Simulation summary

Q: What does rVV10 give for a sheet of SnBiSbTe4 (bilayer, one layer rotated by 180°, Te directly above Te) (remark: doubtful)?
A: The EA is 4.58 eV.

Q: What does LDA give for a sheet of platinum diselenide (parallel-stacked bilayer with Se directly above non-interfacial Se)?
A: The valence band maximum below the vacuum level is 4.96 eV.

Task: estimate the PBEsol+D3(BJ) result for a sheet of BeSiCS (bilayer, 0° twist, S atop Be) (remark: doubtful).
Answer: EA 4.49 eV

Task: estimate the PW91 result for Ca4AsPO (P4/mmm) (superlattice period 2 + 2) (remark: doubtful: it includes the strain energy of another functional's geometry).
Answer: ΔEf -1.83 eV per atom

Experimentally, BaZr0.5Sn0.5O3 (alloy, Pm-3m) has a band gap of 4.2 eV (UV-vis diffuse reflectance at room temperature).
Q: What does HSE06@PBE give for Ba2ZrSnO6 (P4/mmm)?
A: The calculated VBM–CBM gap is 4.63 eV.

Q: What does WC give for Sc2GaAlO6 (R3)?
A: The atomic volume is 10.3 Å³/atom.

Task: estimate the rev-vdW-DF2 result for zirconium nitride (P6_3/mmc).
Answer: density of states N(E) averaged over approximately EF ± 0.4 eV 0.370 states/eV per atom

Q: What does MACE-MPA-0 (machine-learned potential) give for Ti2TaNbRu4 (P4/mmm) (superlattice period 1 + 1)?
A: The atomic volume is 15.2 Å³/atom.

Q: What does r2SCAN give for TaNbC (P3m1)?
A: The density of states N(E) averaged over approximately EF ± 0.4 eV is 0.309 states/eV per atom.

In experiments on W0.5Mo0.5S2 (alloy, P63/mmc), the band gap is 1.4 eV (photoluminescence at ambient conditions).
Task: estimate the GLLB-SC result for ordered W0.5Mo0.5S2 (P-6m2).
Answer: calculated VBM–CBM gap 1.26 eV

Q: What does PBE give for AlGaNAs (Pmm2)?
A: The atomic volume is 16.7 Å³/atom.

Task: estimate the PET-MAD-S 1.6 (machine-learned potential) result for InAlAsSb (Pmm2).
Answer: ΔEf -0.33 eV per atom

Task: estimate the HSE06 result for In3NPSb (P3m1).
Answer: calculated VBM–CBM gap 0.00 eV

Q: What does LDA give for a sheet of gallium antimonide (2L, parallel orientation, Sb eclipsing Sb)?
A: The work function φ is 4.48 eV.

Q: What does HSE06 give for a sheet of WSTe (bilayer, one layer rotated by 180°, S directly above W) (remark: doubtful)?
A: The valence band maximum below the vacuum level is 3.34 eV.

Task: estimate the r2SCAN result for Al3PAs2 (Imm2).
Answer: atomic volume 22.0 Å³/atom

Q: What does PBE give for Fe2CoAu (Pmmm)?
A: The ΔEf is 0.08 eV per atom.

Task: estimate the r2SCAN result for a sheet of niobium disulfide.
Answer: work function φ 6.17 eV

Task: estimate the LDA result for Y2Al2SiGe (C2/m) (2 + 2 superlattice).
Answer: density of states N(E) averaged over approximately EF ± 0.4 eV 0.289 states/eV per atom

Task: estimate the PBEsol result for FeWSi2 (Amm2).
Answer: ΔEf -0.10 eV per atom

Task: estimate the r²SCAN+D3(BJ)-ATM result for a sheet of Y2Te2Se.
Answer: EA 4.83 eV

Q: What does PBEsol give for HgZnS2 (P3m1)?
A: The atomic volume is 22.2 Å³/atom.

Task: estimate the PET-OMAD-S (machine-learned potential) result for TaNbCS (Imm2).
Answer: ΔEf -0.76 eV per atom

When Pd (Fm-3m) is measured, the volume is 14.71 Å³/atom (diffraction).
Task: estimate the PBEsol result for fcc palladium.
Answer: atomic volume 14.5 Å³/atom